CuPt-ordered In0.5Ga0.5Sb [No. 160] was studied in revPBE+D3(BJ) (remark: without LO-TO splitting), where its highest Γ-point phonon frequency equals 215 1/cm.

Within PBE0, spinel ZnCr2S4 [Fd-3m] is found to have a maximum spin magnetic moment on a single atom of 2.838 μB.

trigonal Cu2CdSnO4 [No. 164] (external pressure of 16 GPa) was studied in GGA-PBEsol (remark: doubtful), where its DOS within ~0.2 eV of EF equals 0.384 states/eV per atom.

NdTaO4 [P2/c] (+1% biaxial strain in the (010) plane) was studied in GGA-PBEsol, where its lattice parameter along the a axis equals 5.260 Å, its b equals 5.522 Å, its unit-cell parameter c equals 5.437 Å, its theoretical density equals 8.247 g/cm^3, its average nearest-neighbor distance ⟨dNN⟩ equals 2.004 Å and its shortest bond length from Ta to its first coordination sphere equals 1.887 Å. In experiments on NdTaO4 (P2/c), a = 5.244, b = 5.597, c = 5.428 Å (X-ray diffraction, on the paper's own axes).